First-principles data

1. GeSiN2O (P2_1, monoclinic), (001) face, thickness t = 9.6 Å: HSE calculated smallest direct gap 4.427 eV
2. titanium disulfide (TiS2) (I-42d, tetragonal): HSE calculated smallest direct gap 2.619 eV
3. ilmenite-type lithium niobate (R-3, rhombohedral), (0001) face, thickness t = 14.2 Å: GGA-PBEsol calculated smallest direct gap 3.985 eV; vs measured: bulk LiNbO3 (R3c): smallest direct gap = 4.12 eV (optical absorption)
4. ZrHfSr2O6 (I4/m, tetragonal), (100) face, thickness t = 11.6 Å: GGA-PBE calculated smallest direct gap 3.871 eV
5. Bi2O2ClBr (P2_1/m, monoclinic): HSE06@PBE calculated smallest direct gap 3.283 eV
6. GeSiO4 (Pmn21): revPBE+D3(BJ) calculated smallest direct gap 2.685 eV
7. Lu2Si3N4O3 (P-42_1m, tetragonal): r²SCAN calculated smallest direct gap 3.791 eV
8. Al4As3Sb (Cm, monoclinic), (010) face, thickness t = 6.2 Å: HSE06@PBE (remark: doubtful: the step to a band edge, which was taken from another method's bands, may not hold here) calculated smallest direct gap 0.860 eV
9. zincblende scandium nitride (F-43m, cubic), (110) face, thickness t = 10.3 Å: HSE calculated smallest direct gap 2.742 eV; vs measured: bulk ScN (rock-salt, Fm-3m): smallest direct gap = 2.1 eV
10. HfZrO4 (Pmmn, orthorhombic), (010) face, thickness t = 3.5 Å: GGA-PBE calculated smallest direct gap 3.753 eV
11. BeGeAs2 (P3m1, trigonal), (11-20) face, thickness t = 9.5 Å: GGA-PBEsol calculated smallest direct gap 0.720 eV
12. rock-salt NaBr (Fm-3m), (110) surface, 6.3 Å film: GGA-PBEsol calculated smallest direct gap 3.459 eV; vs measured: bulk NaBr (NaCl structure, Fm-3m): band gap = 7.5 eV
13. ZnO, (10-10) film, about 11 Å thick: DFT-LDA calculated smallest direct gap 0.880 eV
14. InSc2N3 (P-3m1, trigonal), (10-10) face, thickness t = 8.5 Å: r²SCAN calculated smallest direct gap 0.459 eV
15. NbTaMgO6 (P-42_1m, tetragonal): HSE06@PBE calculated smallest direct gap 4.380 eV
16. Mg4I5Br3 (Cm, monoclinic): HSE06@PBE calculated smallest direct gap 4.629 eV